Computed values

crystal	symmetry	case	theory	remark	result	experiment
Pt3Si8Ta5	No. 6	(001) plane strained biaxially by +0.75%	WC	-	electronic DOS in a window of about ±0.4 eV centered on the Fermi energy 0.408 states/eV per atom	-
Sc3InAl2N6	P4mm	-	AM05	-	electron band mass 0.23 m0	-
Nb2O5	I4/mmm	-	vdW-DF-cx	-	average volume per atom 19 Å^3/atom	Nb2O5 (C2/c): volume 11.91 Å³/atom (diffraction)
AgCu2TaTi	No. 107	-	EAM (force field)	-	lowest Γ-point phonon frequency excluding acoustic modes (imaginary reported as negative) 73.51 1/cm	-
Li2NbO6Ta	No. 146	-	DFT-PBE	-	average volume per atom 11 Å^3/atom	-
rock-salt SrS	Fm-3m	at 4.5 GPa	DFT-PBE	-	electron band mass 0.40 m0	-
AsBrCaSr	No. 25	same cell size and shape as SrCaAsI	rev-vdW-DF2	-	θ_D from the mean sound velocity 102.8 K	-
CrF6Rb2Tl	No. 225	-	DFT-PBE	-	net magnetization 0.3 μ_B/atom	-
zincblende InP	No. 216	-	DFT-r2SCAN	-	Voigt–Reuss–Hill shear modulus 34.84 GPa; Hill-averaged Young's modulus 89.22 GPa; single-crystal elastic constant C11 97.59 GPa; single-crystal elastic constant C12 52.74 GPa; single-crystal elastic constant C44 46.82 GPa	shear modulus 34 GPa, Young's modulus 89 GPa, C11 102.2 GPa (zinc-blende, single crystal, 298 K, average of three measurements, ultrasound velocity), C12 57.6 GPa (single crystal, 298 K), C44 46 GPa (single crystal, 298 K)
AlInN3Sc	No. 8	(001) plane strained biaxially by -2.4%	DFT-PBEsol	-	d_max from N to its first coordination shell 2.407 Å; strain perpendicular to the (001) plane 2.496 %	-
Pb4Se7Sn3	No. 160	-	DFT-PBEsol	doubtful: it includes the strain energy of another functional's geometry	E_form -0.5 eV per atom	-
Al3CuNi	No. 156	[1-100], [0001] shear strain component = +1.2%	PET-OMAD-S (machine-learned potential)	-	E(ε) − E(0) 0.491 meV atom⁻¹; stress in shear 0.904 GPa	-
Ga2CS	R3m	-	vdW-DF2	-	compression modulus 60 GPa	-
Al2GaInN4	No. 111	P = 7.5 GPa	DFT-HSE06	-	calculated band-gap energy 3.2 eV	-
TiSi	Cmmm	-1% uniaxial strain along [010]	DFT-PBEsol	-	electronic DOS in a window of about ±0.2 eV centered on the Fermi energy 0.553 states/eV per atom; E(ε) − E(0) 0.480 meV atom⁻¹; uniaxial stress (tension positive) -1.079 GPa	-
Hf2N3Nb	No. 139	ε_[001] = +2.4%, uniaxial	DFT-PBEsol	-	average volume per atom 11 Å^3/atom	-
C3Hf2NZr2	No. 166	-	PET-MAD-S 1.6 (machine-learned potential)	-	average volume per atom 13 Å^3/atom	-
Pb2CGe	P3m1	-	DFT-PBEsol	-	lowest Γ-point phonon frequency excluding acoustic modes (imaginary reported as negative) 17.61 1/cm	-
rocksalt LuS	No. 225	-	DFT-PBE	-	average volume per atom 19 Å^3/atom	volume 19.12 Å³/atom (diffraction)
Al4CuNiPt2	No. 38	-	DFT-PBE	-	d_max from Pt to its first coordination shell 3.087 Å	-
ordered Ba0.5Sr0.5Al4	No. 65	ε_[100] = -1.6%, uniaxial	DFT-PBE	-	cell length a 6.285 Å; b-axis length 11.33 Å; length of lattice vector c 6.401 Å; mass per unit volume 3.212 g/cm³; ⟨d_NN⟩ 2.826 Å; shortest Sr nearest-neighbour distance 3.412 Å	-
Cl6TeTl2	No. 225	ε_[001] = +2%, uniaxial	GLLB-SC	-	harmonic mean of the directional hole effective masses 2.483 m0	-
SnGe5N8	R-3m	-	MACE-MPA-0 (machine-learned potential)	-	single-crystal elastic constant C44 117.5 GPa; Voigt-Reuss-Hill Poisson ratio ν_VRH 0.228; hardness (Vickers, empirical estimate) 19.38 GPa; longitudinal sound velocity v_l (polycrystalline) 7.481 km/s; v_t (polycrystal) 4.441 km/s; θ_D from the mean sound velocity 661.8 K	-
Ag4GeCS6	Cm	-	DFT-PBE	without LO-TO splitting	ω_max(Γ) 924 1/cm	-